crystal & space group & method & incompressibility [GPa] & experiment \\
\hline
TiV$_{15}$O$_{24}$ & P1, #1 & r²SCAN+U & 218 & - \\
Ho$_6$P$_5$ & C2/m, #12 & r²SCAN+rVV10 & 84 & - \\
Ni$_{21}$Sn$_2$P$_6$ & Fm$\bar{3}$m, #225 & r2SCAN & 204 & - \\
CaZn$_2$F$_6$ & P$\bar{3}$1m, #162 & r2SCAN & 84 & - \\
Pd2AgBi & Pmma & r²SCAN+rVV10 & 127 & - \\
LiTm$_7$Ta$_8$C$_{16}$ & P$\bar{1}$, #2 & r2SCAN & 219 & - \\
K4ZnP2 & R-3m & r2SCAN & 19 & - \\
AgNb$_2$Se$_4$ & Pnma, #62 & r2SCAN & 56 & - \\
CaAcIn & P63/mmc & r2SCAN & 37 & - \\
Pb$_2$Sb$_2$Te$_5$ & P$\bar{3}$m1, #164 & r²SCAN+rVV10 & 35 & - \\
MnGaSn & I4/mmm, #139 & r2SCAN & 66 & - \\
Gd$_2$GeB$_2$O$_8$ & Pbcn, #60 & r2SCAN & 146 & - \\
CaSn$_3$ & Pm$\bar{3}$m, #221 & r2SCAN & 50 & - \\
Ba$_5$SrO$_6$ & C2/m, #12 & r²SCAN+rVV10 & 81 & - \\
Nb$_{15}$PtC$_8$ & Cm, #8 & r2SCAN & 227 & - \\
Rb$_2$CN$_2$ (rubidium carbodiimide) & C2/m, #12 & r2SCAN & 30 & - \\
LaCu$_3$Zn$_2$ & Cmcm, #63 & r2SCAN & 87 & - \\
Fe$_3$NiSi & P2$_1$3, #198 & r2SCAN & 185 & - \\
TaN & P-62m & r2SCAN & 327 & bulk modulus = 288 GPa (powder, synchrotron X-ray diffraction in a diamond anvil cell) \\
TiCrAs$_2$ & P$\bar{3}$m1, #164 & r2SCAN & 107 & - \\
K$_2$TiSi$_3$O$_9$ & P6$_3$/m, #176 & r²SCAN+rVV10 & 84 & - \\
ScGeO & P4/nmm, #129 & r²SCAN+rVV10 & 111 & - \\
CuZn$_3$InS$_5$ & Cm, #8 & r2SCAN & 75 & - \\
V$_5$Mo$_4$Al & C2/m, #12 & r²SCAN+rVV10 & 215 & - \\
MnCoGa & P$\bar{3}$m1, #164 & r2SCAN & 128 & - \\
HfZn & Pm-3m & r2SCAN & 126 & - \\
ilmenite-type TlSbO3 & R-3 & r²SCAN+rVV10 & 43 & - \\
NbSi & Cmcm & r2SCAN & 196 & - \\
ZrTi3 & P63/mmc & r2SCAN & 109 & - \\
Y$_7$Zr$_8$NbN$_{16}$ & P$\bar{1}$, #2 & r2SCAN & 220 & - \\
Y$_5$Ta$_2$O$_{12}$ & C2/m, #12 & r2SCAN & 165 & - \\
ScHf$_4$N$_5$ & Immm, #71 & r2SCAN & 269 & - \\